Calculated properties

Task: estimate the GGA-PBEsol result for Ta2O5 (space group Pbam).
Answer: average volume per atom 17.4 Å^3/atom
As measured, Ta2O5 (Pmmm) has a volume of 12.73 Å³/atom (diffraction).